LaGeSbO6 (P312), interstitial H
functional: r2SCAN, against HSE06's band edges
depth of the hydrogen interstitial donor level below the conduction band edge: 1.28 eV
min(E<sub>T</sub> − E<sub>V</sub>, E<sub>C</sub> − E<sub>T</sub>) for the deepest defect level: 1.28 eV

Cu/Ru(0001) with an interlayer of Rh (0 °C)
functional: RPBE
center of the d band: -2.05 eV
min. ΔE<sub>ex</sub> with the 2nd layer: 0.68 eV

threefold vacancy beside Mg in polar HfO2 at Δμ(O) = −3 eV
functional: VASP (HSE06 single points, Freysoldt)
remark: Fermi level 2 eV below the conduction edge
energy of formation: 1.99 eV

AgS<sub>2</sub> (Pnnm), (010) facet
functional: r2SCAN meta-GGA
E<sub>vac</sub> − E<sub>F</sub>: 5.22 eV

Rb<sub>3</sub>TlNb<sub>4</sub>N<sub>8</sub> (P2<sub>1</sub>2<sub>1</sub>2<sub>1</sub>), Zr<sub>Nb</sub>
functional: r2SCAN, against HSE06's band edges
acceptor charge transition level referenced to the VBM: 0.32 eV
min(E<sub>T</sub> − E<sub>V</sub>, E<sub>C</sub> − E<sub>T</sub>) for the deepest defect level: 0.32 eV
classical carrier capture barrier ΔE<sub>b</sub>: 2.16 eV

Nb<sub>2</sub>NiSi<sub>2</sub> (Cm)
functional: r2SCAN meta-GGA
net magnetic moment μ: 0.00 μB/atom

Lu2Os (I4/mcm), (110) surface
functional: DFT (PBE)
E<sub>vac</sub> − E<sub>F</sub>: 2.85 eV

Pd on Pd(100) at +2% strain, at 510 K and 0.3 ML/s
functional: VASP (PBE)
E<sub>diff</sub> (terrace): 0.761 eV
log₁₀ of the island density N in cm⁻²: 12.30
exposed seed area fraction after 1 ML of deposition: 19.0 %
atoms entering the seed layer via the exchange mechanism: 0.0 %

CuHgCl<sub>3</sub> (P2<sub>1</sub>/m)
functional: r2SCAN+rVV10
average volume per atom: 24.0 Å³ per atom

NaLiIBr (P3m1)
functional: r2SCAN+U ΔSCF
Eu²⁺ Stokes shift: 0.17 eV
Eu(II) 5d level depth ΔE below the host CB edge: 1.05 eV

C-face 3C-SiC(111) terminated with 2/3 H and 1/3 CH<sub>3</sub> under −1% strain
functional: DFT (PBEsol)
remark: counted from the hydrogen-terminated face
change in surface stress (Δf): 0.329 N/m

IrBa2I2 (R-3m)
functional: rev-vdW-DF2
E<sub>f</sub>: -0.70 eV atom⁻¹

ZrO2: monoclinic ZrO2 with 1 C, 1 N and 1 H added, and 1 O removed, structure adda6c
functional: r2SCAN meta-GGA
E − E<sub>start</sub>: -1.01 eV

BaIr<sub>2</sub>Ge<sub>2</sub> (I4/mmm)
functional: r2SCAN+rVV10
average volume per atom: 20.9 Å³ per atom

RhTe<sub>4</sub> (P2<sub>1</sub>/c), (100) facet
functional: RPBE
RPBE adsorption energy of H: 0.21 eV
DFT-RPBE CO adsorption energy: -0.02 eV
RPBE adsorption energy difference ΔE_H − ΔE_CO: 0.23 eV

gamma''-NbNi<sub>3</sub>, (101) facet, no spin
functional: r2SCAN+rVV10
surface energy: 3.31 J/m2

Ni2TbSi2 (I4/mmm)
functional: r2SCAN meta-GGA
E<sub>f</sub>: -0.88 eV atom⁻¹

CuZrTe<sub>2</sub> (Pm)
functional: r2SCAN+rVV10
calculated density: 6.79 g/cc
atomisation energy per atom: 4.39 eV atom⁻¹
density of states at the Fermi level: 0.357 per eV per atom

Cu2(fumarate)(fumarate)(difluoropyrazine)
functional: our DFT code (rVV10)
E<sub>b</sub>(CF<sub>4</sub>): 27.6 kJ/mol
E<sub>b</sub>(NF<sub>3</sub>): 24.2 kJ/mol
calculated density: 0.992 g/cc
limiting pore aperture: 5.3 Å

ZrTa2B6 (P6/mmm)
functional: r2SCAN meta-GGA
E<sub>f</sub>: -0.81 eV atom⁻¹

CuBr-IV (P4/nmm)
functional: r2SCAN+D4
calculated density: 5.51 g/cc
decomposition energy (negative if stable): 55 meV/atom
experiment: CuBr (F-43m): density = 5.05 g/cm³

SrSi2 (P-3m1)
functional: DFT (PBE)
E<sub>f</sub>: -0.36 eV atom⁻¹
experiment: SrSi2 (I41/amd): formation enthalpy = -120.9 kJ/mol (298 K, Knudsen effusion mass spectrometry and weight loss)

La<sub>3</sub>Au<sub>4</sub>Ge<sub>4</sub> (Pmmn)
functional: DFT (PBEsol)
E<sub>f</sub>: -0.77 eV atom⁻¹

MgZn (Pm-3m)
functional: r2SCAN meta-GGA
calculated density: 4.29 g/cc
decomposition energy (negative if stable): 55 meV/atom
atomisation energy per atom: 1.66 eV atom⁻¹
density of states at the Fermi level: 0.29 per eV per atom